orthorhombic SbF<sub>3</sub> [Ama2]
functional: r2SCAN+D4
cell volume per atom: 15.9 Å3/atom
expt.: volume 16.76 Å³/atom (diffraction)

rhombohedral SnCs<sub>2</sub>GeBr<sub>6</sub> [R3m]
functional: r2SCAN+rVV10
cell volume per atom: 36.2 Å3/atom

tetragonal AlHg<sub>2</sub>Mg<sub>2</sub> [I4mm]
functional: r2SCAN
cell volume per atom: 20.1 Å3/atom

triclinic TiPbGeO<sub>5</sub> [P1]
functional: r2SCAN
cell volume per atom: 12.8 Å3/atom

ScI3Cl2 [C2/m]
functional: r2SCAN+rVV10
cell volume per atom: 32.6 Å3/atom

orthorhombic SnNaTeI [Pmm2]
functional: r2SCAN+rVV10
cell volume per atom: 32.6 Å3/atom

orthorhombic Zn<sub>4</sub>Se<sub>2</sub>I<sub>3</sub>Br [Pmm2]
functional: HSE06+D3
cell volume per atom: 28.4 Å3/atom

orthorhombic SnMgLi<sub>2</sub>Se<sub>4</sub> [Pmn2<sub>1</sub>]
functional: r2SCAN+rVV10
cell volume per atom: 25.4 Å3/atom